Na substituting for Bi (Na_Bi) in rhombohedral Bi2Te3 (site fraction 1/14) was studied in rVV10, where its calculated maximum bandgap in the neighbourhood of the Fermi energy equals 0.470 eV and its calculated occupied-unoccupied gap equals 0.000 eV. Experiment gives undoped Bi2Te3 (rhombohedral tetradymite, R-3m) a band gap of 0.15 eV (spectroscopy). Within DFT-r2SCAN, orthorhombic Rh12Ti3Al (Fmm2, #42) is found to have an average distance from Ti to its 12 nearest neighbors of 2.708 Å. The (010) surface of AcLaS4 (Cm) (12.9 Å film) was studied in HISS+SOC, where its calculated bandgap equals 3.21 eV. Within DFT-r2SCAN, the (001) face of monoclinic Y2OS2 (P2_1/c, #14) (6.7 Å thick) is found to have an ionisation energy of 6.22 eV. Within rSCAN, the (010) surface of Sr3SSe2 (Immm) (12.3 Å film) is found to have an electron affinity of 2.07 eV. The (11-20) face of hexagonal ordered Ta0.5Nb1.5CN (P-6m2, #187) (4.5 Å thick) was studied in mBEEF (remark: doubtful: it includes the strain energy of another functional's geometry), where its surface formation energy equals 2.76 J/m². Within r2SCAN+D3(BJ)-ATM, SrZrP2O8 (P-1) is found to have a calculated maximum bandgap in the neighbourhood of the Fermi energy of 4.887 eV and a calculated occupied-unoccupied gap of 4.887 eV. The (110) surface of MgScZr (I4mm) (11.3 Å film) was studied in DFT-HSE06, where its calculated bandgap equals 0.00 eV. The (110) face of tetragonal TiNbV (P4/nmm, #129) (4.5 Å thick) was studied in DFT-HSE06, where its calculated bandgap equals 0.00 eV. Within DFT-PBEsol, Ti substituting for Bi (Ti_Bi) in rhombohedral Na2TaBiO6 (R3, #146) (site fraction 1/4) (remark: doubtful) is found to have a total spin moment per cell of 0.333 μ_B and a max. atomic spin moment ms of 0.035 μ_B. A neutral Zn-on-Au antisite in RuAuZn2 (P4/mmm) (32-atom cell) was studied in DFT-r2SCAN, where its average outward displacement of the defect's nearest neighbors equals -0.029 Å and its maximum change in position of a host atom equals 0.078 Å. monoclinic FeCo3Si2 (C2/m, #12) was studied in DFT-r2SCAN (remark: doubtful), where its magnetic moment equals 1.17 μB/atom. Within PET-OMAD-S (machine-learned potential), the (100) surface of Ag2HgSI2 (Cmc21) (6.8 Å film) is found to have a surface formation energy of 0.13 J/m². Within DFT-PBEsol, a neutral native Al interstitial (Al_i) in tetragonal In2GaAl3Sb6 (P-4m2, #115) (supercell size: 24 atoms, reference: pure elements) is found to have a ΔEf of 1.89 eV. Ba2AuO2Br (R-3m) was studied in SCAN+rVV10, where its calculated bandgap equals 2.62 eV. Within DD-r2SCANH, rhombohedral NaBiHf2O6 (R3, #146) is found to have a calculated maximum bandgap in the neighbourhood of the Fermi energy of 5.398 eV and a calculated occupied-unoccupied gap of 5.398 eV. Within DFT-PBEsol, the (101) surface of HfTi3Mn2 (P4/mmm) (8.6 Å film) is found to have a DOS within ~0.2 eV of EF of 1.009 states/eV per atom, a spin polarisation in the vicinity of the Fermi level of -17.43 % and a max. atomic spin moment ms of 2.838 μ_B. Within rVV10, the (10-10) face of trigonal HgBi2 (P-3m1, #164) (15.6 Å thick) is found to have a DOS within ~0.2 eV of EF of 0.478 states/eV per atom. orthorhombic Tl4InI5 (Immm, #71) was studied in DFT-r2SCAN (remark: doubtful), where its electron effective mass equals 0.31 m_0. Within DFT-PBEsol, Ag substituting for Pt (Ag_Pt) (site 1 of 2) in tetragonal FePt3 (P4/mmm, #123) (site fraction 1/24) is found to have a substitution energy of 0.80 eV. Within HSE12s, tetragonal Ru4Ir4Ni (I4/mmm, #139) is found to have a DOS within ~0.2 eV of EF of 0.639 states/eV per atom. A neutral S vacancy defect (Vac_S) (next to 2 Sr and 3 Y) in monoclinic SrYCuS3 (P2_1/m, #11) (simulation box of 36 atoms) was studied in DFT-PBEsol (remark: doubtful), where its total spin moment per cell equals 0.333 μ_B and its max. atomic spin moment ms equals 0.018 μ_B. Within optB88-vdW, the (010) surface of SrS2 (C2/c) (4.5 Å film) is found to have an ionisation energy of 4.96 eV. Within PBE0, Mo substituting for Al (Mo_Al) (next to 3 C) in rhombohedral Al6C3N2 (R-3m, #166) (site fraction 1/18) (remark: doubtful: the k-mesh, or the interpolation on it, may be too coarse) is found to have a calculated maximum bandgap in the neighbourhood of the Fermi energy of 1.142 eV and a total spin moment per cell of 1 μ_B. Ba2BiSbO6 (R-3) was studied in SevenNet-0 (machine-learned potential), where its mixing enthalpy with respect to R-3 BaBiO3 and R-3 BaSbO3 equals -124.2 meV/atom. Within DFT-r2SCAN, the (100) face of tetragonal Ba6CaMg (I4/mmm, #139) (9.5 Å thick) is found to have a work function φ of 2.37 eV. Within MS-B86bl, a neutral O vacancy defect (Vac_O) (next to 2 H) in kieserite-type H2NiSeO5 (simulation box of 36 atoms) is found to have a threshold energy for strong absorption (10 per micrometer) of 4.098 eV, a 589 nm reflectivity of 10.75 %, a refractive index at 589 nm of 1.976, an extinction coefficient at 589 nm of 0.006, a refractive index at 193 nm of 1.875 and an extinction coefficient at 193 nm of 0.509. A sheet of PbZnSeTe (P3m1) (2 layers) was studied in HSE06+D3, where its calculated bandgap equals 1.25 eV. Within HLE17, Re substituting for Ti in 1T-TiSe2 (P-3m1) (11.1% Re) is found to have a DOS within ~0.4 eV of EF of 0.335 states/eV per atom and a spin polarisation in the vicinity of the Fermi level of -10.90 %. Within r2SCAN+SOC, the (110) face of tetragonal ScHfP2 (I4_1/amd, #141) (9.2 Å thick) is found to have a work function φ of 3.79 eV. monoclinic Rb2CaSn2Se4 (C2/m, #12) was studied in PET-OMat-S (machine-learned potential), where its volume per atom equals 33.4 A^3/atom. Within SevenNet-0 (machine-learned potential), Cs3K3Te2SSe3 (R3) is found to have a compression modulus of 8 GPa.